AcAsCdO [P4/nmm]; GGA-PBEsol; atomic volume: 21 Å^3/atom
BaCa2Zn11 [Immm]; vdW-DF-cx; atomic volume: 19 Å^3/atom
ScTaO4 (scandium orthotantalate) [P21]; SevenNet-0 (machine-learned potential); atomic volume: 11 Å^3/atom
B2Fe3 [Immm]; MACE-MPA-0 (machine-learned potential); atomic volume: 9 Å^3/atom
BiCsRbTl [Imm2]; r²SCAN; atomic volume: 45 Å^3/atom
Li3PO4 (lithium orthophosphate) [I-42m]; GGA-PBEsol; atomic volume: 10 Å^3/atom; vs measured: Li3PO4 (Pnma): volume = 9.83 Å³/atom (diffraction)
CaGePRh2 [I4mm]; GGA-PBEsol; atomic volume: 17 Å^3/atom
Sb2Ti5Zn [I4/mcm]; PET-OMAD-S (machine-learned potential); atomic volume: 17 Å^3/atom
Co4Cu2NbTi3 [Amm2]; GGA-PBEsol; atomic volume: 13 Å^3/atom
F3Na [R-3m]; HSE; atomic volume: 15 Å^3/atom
Mo8NbW3 [Cmmm]; r²SCAN; atomic volume: 16 Å^3/atom
LiAlS2 (lithium aluminum disulfide) [I-42d]; AM05; atomic volume: 20 Å^3/atom
HfSSe [Cm]; PET-OMat-S+D3(BJ) (machine-learned potential); atomic volume: 23 Å^3/atom
CdSbTl [Pnma]; GGA-PBEsol (remark: doubtful: it relaxed to a cell whose proportions differ from the given one's by over 8%); atomic volume: 28 Å^3/atom; vs measured: volume = 28.34 Å³/atom (diffraction)
Ge3Pb [I-42d]; GGA-PBEsol; atomic volume: 27 Å^3/atom
ordered ZnS0.75Te0.25 [I-42m]; GGA-PBEsol; atomic volume: 21 Å^3/atom
Cu5In [Pm]; r²SCAN; atomic volume: 13 Å^3/atom
Al2BNP2 [Cm]; PET-OMAD-S (machine-learned potential); atomic volume: 14 Å^3/atom
Br2CaHg [R-3m]; r²SCAN; atomic volume: 42 Å^3/atom
Br4Cl2TeTl2 [C2/m]; r²SCAN; atomic volume: 32 Å^3/atom
Pd3Pt [P-6m2]; r²SCAN; atomic volume: 15 Å^3/atom
GaS2Se4Y3 [P1]; MACE-MPA-0 (machine-learned potential); atomic volume: 25 Å^3/atom
ordered Ba1.5Sr0.5Cu2O3 [P1]; GGA-PBEsol; atomic volume: 20 Å^3/atom
Ba2SSr4Te5 [P-1]; r²SCAN; atomic volume: 38 Å^3/atom